Simulation summary

formula & space group & theory & remark & result & measured \\
\hline
sulfur trioxide & Cmcm & rev-vdW-DF2 & - & volume 18.0 Å³ per atom & SO3 (Pna21): volume = 14.34 Å³/atom (diffraction) \\
Ti3S2Te4 & P3m1 & MACE-MPA-0 (machine-learned potential) & doubtful: it includes the strain energy of another functional's geometry & energy of formation -0.92 eV per atom & - \\